DFT results

According to r2SCAN, a neutral vacancy on the Nb sublattice (VNb) in tetragonal TaNb2W5 intermetallic (space group I4/mmm) (32 atoms per supercell) has an electronic density of states near the Fermi level (within about 0.4 eV) of 0.606 states/eV per atom.
According to HSEsol, P substituting for Sn in Sr2SnO4 (space group P42/ncm) (1 in 4) has a calculated largest energy gap near the Fermi level of 2.875 eV and a calculated highest occupied to lowest unoccupied eigenvalue gap of 0.000 eV. Experiment gives undoped Sr2SnO4 (Cmce) an optical gap of 4.6 eV (roughly, at an unstated temperature, by optical absorption).
At the PBEsol level, tetragonal Cu4Sc2Lu2O4SeS3 (space group I4mm) shows a conduction-band effective mass of 0.31 mₑ.
According to DSH+SOC, substitutional Sb on the P site (SbP) (next to 3 Al and 1 In) in orthorhombic Al3InP3As (space group Amm2) (site fraction 1/12) has a calculated largest energy gap near the Fermi level of 1.728 eV and a calculated highest occupied to lowest unoccupied eigenvalue gap of 1.728 eV.
At the LDA level, rhombohedral Pb3MgS2Se2(10-10) surface (space group R-3m) (film thickness 5.9 Å) (remark: doubtful: it includes the strain energy of another functional's geometry) shows a surface energy of 0.59 J m⁻².
At the PBEsol level, Ta substituting for W in Nb2WTiSi4 (space group Pmm2) (1 in 4) shows an electronic density of states near the Fermi level (within about 0.4 eV) of 0.503 states/eV per atom.
At the HSE06 level, S substituting for Se in chalcopyrite CuGaSe2 (space group I-42d) (1 in 16) shows a calculated largest energy gap near the Fermi level of 1.403 eV and a calculated highest occupied to lowest unoccupied eigenvalue gap of 1.403 eV. In experiments on undoped CuGaSe2 (chalcopyrite, I-42d), the band gap is 1.67 eV.
At the PBEsol level, tetragonal Ti5NbCo4 intermetallic (space group P4/mmm) shows an electronic density of states near the Fermi level (within about 0.2 eV) of 1.065 states/eV per atom, a spin polarisation in the vicinity of the Fermi level of 3.63 %, a Voigt–Reuss–Hill shear modulus of 40.94 GPa, a modulus of elasticity (Hill average) of 113.0 GPa, an elastic tensor component C11 of 242.3 GPa and an elastic tensor component C12 of 152.4 GPa.
At the HSE06 level, cubic SrPd4In intermetallic (space group F-43m) shows an electronic density of states near the Fermi level (within about 0.4 eV) of 0.338 states/eV per atom, a Voigt–Reuss–Hill shear modulus of 19.02 GPa, a modulus of elasticity (Hill average) of 53.65 GPa, an elastic tensor component C11 of 134.0 GPa, an elastic tensor component C12 of 83.30 GPa and an elastic tensor component C44 of 15.67 GPa.
According to MACE-MPA-0 (machine-learned potential), tetragonal Nb2Mo intermetallic (space group I4/mmm) has a formation enthalpy of -0.09 eV atom⁻¹.
At the BLYP level, V substituting for Mn in hexagonal MnCoGe (space group P63/mmc) (1 in 12) (remark: doubtful: it includes the strain energy of another functional's geometry) shows a ΔE_sub of -0.02 eV.
According to MACE-MPA-0 (machine-learned potential), a neutral vacancy on the S sublattice (VS) (site 2 of 3) in trigonal Pt2TaS3Se3 (space group P3m1) (36 atoms per supercell, pure elements as reference) (remark: doubtful: it includes the strain energy of another functional's geometry) has an E_f of 1.41 eV.
At the r2SCAN-L level, substitutional vanadium on the Pb site (site 1 of 2) in rhombohedral sodium iridium lead oxide NaIrPb2O6 (space group R3) (site fraction 1/6) (remark: doubtful: it includes the strain energy of another functional's geometry) shows a ΔE_sub of -3.86 eV.
According to SOGGA, a neutral vacancy on the Al sublattice (VAl) (site 2 of 5) in tetragonal ZnGa3Al12 intermetallic (space group P4/mmm) (32 atoms per supercell) has an electronic density of states near the Fermi level (within about 0.4 eV) of 0.404 states/eV per atom.
According to DD-r2SCANH, fluorite-type MgF2 (space group Fm-3m) has a calculated energy band gap of 12.30 eV. Experimentally, MgF2 (P42/mnm) has a band gap of 12.0 eV.
According to r2SCAN+rVV10, Y4ScAg5 (space group P4/mmm) has a formation enthalpy of -0.33 eV atom⁻¹.
At the HSE06 level, monoclinic ordered CdSe0.5Te0.5(0 1 0) surface (space group Cm) (film thickness 11.1 Å) shows a ⟨dNN⟩ of 2.673 Å, an extent of the slab's atomic coordinates along the surface normal of 9.596 Å and a minimum nearest-neighbour distance of 2.572 Å.
At the PBEsol level, trigonal AlInB4N6 (space group P3m1) shows a formation enthalpy of -0.59 eV atom⁻¹.
At the r2SCAN level, substitutional Au on the Ta site (AuTa) in rhombohedral barium lanthanum tantalum oxide Ba2LaTaO6 (space group R-3) (site fraction 1/4) shows a ΔE_sub of 11.11 eV.
According to LDA, monoclinic Zn3CdS2Se2(0 1 0) surface (space group Cm) (film thickness 4.0 Å) (remark: doubtful: it includes the strain energy of another functional's geometry) has a surface energy of 0.53 J m⁻².
According to r2SCAN, monoclinic Ga4P2NSb (space group Cm) has an electronic density of states near the Fermi level (within about 0.4 eV) of 0.104 states/eV per atom.
At the r2SCAN+SOC level, the (1 0 0) surface plane of monoclinic Au2Pd3Sn2 intermetallic (space group C2/m) (film thickness 9.0 Å) shows a work function Φ of 4.63 eV.
According to r2SCAN+SOC, a neutral vacancy on the Ir sublattice (VIr) in cubic Ir2ZnGa intermetallic (space group Fm-3m) (32 atoms per supercell, pure elements as reference) (remark: doubtful) has an E_f of 0.85 eV.
According to r2SCAN+SOC, the (1 0 1) surface plane of tetragonal Sc5Au4In intermetallic (space group P4/mmm) (film thickness 9.9 Å) has a work function Φ of 3.79 eV.
At the PET-OMat-S (machine-learned potential) level, substitutional Ir on the Ga site (IrGa) in gallium antimonide GaSb (site fraction 1/16) shows a ΔE_sub of 1.48 eV.
According to HSE12, a neutral vacancy on the O sublattice (VO) (4-fold site) in orthorhombic iron bismuth oxide FeBiO4 (space group Cmmm) (24 atoms per supercell) (remark: doubtful: a label or description may not fit the structure that was computed) has a total spin magnetic moment of the cell of 20 μ_B.
At the r2SCAN+SOC level, a neutral Ir-on-Pt antisite in IrPt3 (space group Pm-3m) (32-atom cell) shows an electronic density of states near the Fermi level (within about 0.4 eV) of 1.303 states/eV per atom.
At the HSE06 level, neutral antisite Nb on the W sublattice (NbW) in tetragonal NbW2Mo5 intermetallic (space group I4/mmm) (32 atoms per supercell) shows an electronic density of states near the Fermi level (within about 0.4 eV) of 0.386 states/eV per atom.
According to MS-PBEl, cubic lanthanum iridium germanide LaIrGe (space group P213) has an electronic density of states near the Fermi level (within about 0.4 eV) of 0.393 states/eV per atom.
According to PBEsol, tetragonal strontium gold arsenide SrAuAs (space group I41md) has a volume of 24.4 Å³ per atom.
According to r2SCAN, the (1 1 0) surface plane of tetragonal Sc2PdAu intermetallic (space group P4/mmm) (film thickness 9.4 Å) has a calculated energy band gap of 0.00 eV.
According to BEEF-vdW, D022 VPt3 (space group I4/mmm) has an electronic density of states near the Fermi level (within about 0.4 eV) of 0.942 states/eV per atom, a spin polarisation in the vicinity of the Fermi level of 24.84 % and a largest local magnetic moment (spin contribution) of 0.695 μ_B. In experiments on VPt3 (phase not stated), the ordered moment is 1 μB (for V, 1.7 K, atomically ordered).